Simulation summary

## InGa2 (I4/mmm), +3% biaxial strain in the (001) plane
r²SCAN+SOC results
remark: doubtful: the k-mesh, or the interpolation on it, may be too coarse
cell volume per atom: 22 Å³/atom

## tetragonal Cu2BaP2 (I4/mmm)
DFT (LDA) results
remark: doubtful: it includes the strain energy of another functional's geometry
ΔH_f: -0.6 eV atom⁻¹

## rhombohedral Ni2CoRuSi8 (R-3m)
vdW-DF2 results
electronic DOS in a window of about ±0.4 eV centered on the Fermi energy: 0.276 states/eV per atom

## Na2UF8 (I4/mmm), +1.2% biaxial strain in the (001) plane
DFT (r2SCAN) results
cell volume per atom: 15 Å³/atom

## monoclinic BaSiS3 (C2/m)
DFT (r2SCAN) results
hole effective mass (harmonic mean over directions): 2.180 m0

## tetragonal SnAl4Sb2Se (I-42m)
DFT (r2SCAN) results
density ρ: 4.041 g/cm3
average nearest-neighbor distance: 2.608 angstrom
cell parameter a: 6.082 angstrom
c: 12.20 angstrom
average Al-site bond length (4 nearest neighbors): 2.637 angstrom

## rhombohedral AlIn6P5Sb2 (R3m), (0001) plane strained biaxially by +1.2%
MS-B86bl results
strain energy E_s: 3.036 meV/atom
average in-plane stress (tensile positive): 1.357 GPa

## monoclinic InTlCl6 (C2), (001) plane strained biaxially by -1.2%
PBEsol+D3(BJ) results
m_e*: 0.96 m0

## orthorhombic CaZrO3 (Pnma), +0.8% biaxial strain in the (010) plane
SevenNet-l3i5+D3(BJ) (machine-learned potential) results
cell volume per atom: 13 Å³/atom
experiment: unstrained CaZrO3 (Pnma): volume 12.87 Å³/atom (diffraction)

## trigonal Zn8S5Se2Te (P3m1), (0001) plane strained biaxially by +0.75%
DFT (r2SCAN) results
onset of the high-absorption region (α ≥ 10/μm): 3.499 eV
reflectance at 589 nm: 20.86 %
refractive index at 589 nm: 2.680
optical extinction coefficient at a wavelength of 589 nm: 0.034
refractive index at 193 nm: 2.320
optical extinction coefficient at a wavelength of 193 nm: 2.237

## tetragonal CdPbF4 (P4/mmm), at 10 GPa
HSE06+BSE results
E_b (lowest direct exciton): 0.553 eV
lowest dipole-allowed exciton energy: 4.722 eV
refractive index at 589 nm including excitonic effects: 1.895

## tetragonal ZnLi3Fe8Ge4 (I4/mmm)
DFT (r2SCAN) results
remark: doubtful: it relaxed to a cell whose proportions differ from the given one's by over 8%
ΔH_f: 0.2 eV atom⁻¹